According to GGA-PBEsol, ordered Ge0.5Sn0.5 (Fm-3m, no. 225) has an elastic modulus C44 of 7.73 GPa, a VRH Poisson's ratio of 0.359, a v_L (polycrystal) of 3.684 km s⁻¹, a v_t (polycrystal) of 1.727 km s⁻¹ and a Debye characteristic temperature from elastic data of 202.9 K. At the GGA-PBEsol level, SnGe2O6 (C2, no. 5) shows an average volume per atom of 14.7 A^3/atom. At the SevenNet-0 (machine-learned potential) level, CuLaC2O6 (R-3, no. 148) (remark: without LO-TO splitting) shows an ω_max(Γ) of 1357 1/cm. At the PW91 level, EuRh2As2 (I4/mmm, no. 139) (with the lattice vectors of EuFe2As2) shows a magnetic moment per atom of 1.37 μ_B/atom. According to SevenNet-l3i5 (machine-learned potential), Cu2MgSiO4 (P-3m1, no. 164) (remark: without LO-TO splitting) has an ω_max(Γ) of 762 1/cm. According to SevenNet-l3i5 (machine-learned potential), KLaSn2O6 (P4/mmm, no. 123) has a lowest zone-center optical phonon frequency (negative if imaginary) of 38.63 1/cm. At the rev-vdW-DF2 level, PbZnTe2 (P-6m2, no. 187) shows a ΔH_f of -0.14 eV/atom. As measured, SmTe (NaCl type, Fm-3m) has a density of 6.4391 g/cm³ (powder, 300 K, X-ray diffraction). According to DFT-LDA, SmTe (P63/mmc, no. 194) (initialized in the NiAs-type phase) has a density ρ of 7.270 g/cm³, a mean nearest-neighbor separation of 3.169 angstrom, a unit cell dimension a of 4.393 angstrom, a c-axis lattice parameter of 7.598 angstrom and a shortest distance between samarium and a neighbouring atom of 3.169 angstrom. According to PET-OMat-S (machine-learned potential), Ni2B (I4/mcm, no. 140) (under biaxial strain of -1% in the (110) plane) has an energy relative to the unstrained structure of 2.409 meV atom⁻¹ and an average in-plane stress (tensile positive) of -4.484 GPa. According to DFT-LDA, Nb2Mo4IrPt (Pm, no. 6) (-1.6% strain applied along the [010] axis) has an average volume per atom of 15.3 A^3/atom. At the PBEsol+D3(BJ) level, In2CS (P3m1) (+2% biaxial strain in the (0001) plane) shows an average volume per atom of 20.6 A^3/atom. At the WC level, Cs5RbI6 (P2/m, no. 10) shows a CBM effective mass of 0.27 m₀. According to GGA-PBE, NaLiNbO2 (P3m1, no. 156) (external pressure of 5 GPa) has a unit cell dimension a of 2.897 angstrom, a c-axis lattice parameter of 8.265 angstrom, a density ρ of 4.280 g/cm³, a mean nearest-neighbor separation of 2.096 angstrom, a smallest first-neighbour distance of oxygen of 1.931 angstrom and a largest O–ligand distance in the first coordination shell of 2.280 angstrom. According to r2SCAN meta-GGA, Hf3Si3N8 (Imm2, no. 44) has a CBM effective mass of 0.53 m₀. At the PET-OMat-S (machine-learned potential) level, Li2IrOsO6 (R-3) shows a modulus of rigidity (Hill average) of 83.38 GPa, a VRH-averaged elastic modulus E of 213.8 GPa, an elastic modulus C11 of 276.6 GPa, an elastic modulus C12 of 88.97 GPa, an elastic modulus C13 of 125.5 GPa and an elastic modulus C33 of 240.4 GPa. According to r2SCAN meta-GGA, natisite-type Li2TiSiO5 (under biaxial strain of -0.75% in the (001) plane) has a CBM effective mass of 2.25 m₀. When FeB (Pnma) is measured, the volume is 8.23 Å³/atom (300 K, diffraction). According to GGA-PBEsol, FeB (Pnma, no. 62) (ferromagnetic) has an average volume per atom of 7.7 A^3/atom. At the GGA-PBEsol level, TaNbCo3Cu3 (P-6m2, no. 187) (biaxially strained by +2.4% in the (11-20) plane, cell otherwise fixed) shows an electronic DOS in a window of about ±0.2 eV centered on the Fermi energy of 0.838 states/eV per atom, an energy relative to the unstrained structure of 21.34 meV atom⁻¹ and an average in-plane stress (tensile positive) of 10.97 GPa. At the PBE+D3(BJ) level, BiSbS2 (P3m1, no. 156) (under biaxial strain of +3.6% in the (0001) plane) shows a unit cell dimension a of 4.196 angstrom, a c-axis lattice parameter of 20.71 angstrom, a density ρ of 6.228 g/cm³, a mean nearest-neighbor separation of 2.815 angstrom, a smallest first-neighbour distance of sulfur of 2.747 angstrom and a largest S–ligand distance in the first coordination shell of 3.015 angstrom. At the r2SCAN+D4 level, MgSiAs2 (Pna21, no. 33) shows a hole conductivity effective mass (directional harmonic mean) of 0.341 m₀. According to SCAN, zinc blende Si0.5Ge0.5 (F-43m, no. 216) has a calculated minimum direct band gap of 2.092 eV. According to TPSS, InAu7O4 (C2/m, no. 12) (under biaxial strain of +2% in the (100) plane) (remark: doubtful) has a hole conductivity effective mass (directional harmonic mean) of 1.293 m₀. According to GGA-PBEsol, Mn5CdSe (P4/mmm) has an electronic DOS in a window of about ±0.4 eV centered on the Fermi energy of 0.819 states/eV per atom and a maximum local spin moment of 3.167 μB. According to DFT-LDA, Sn2CGe (P-4m2, no. 115) (external pressure of 6 GPa) (remark: without LO-TO splitting) has an ω_max(Γ) of 527 1/cm.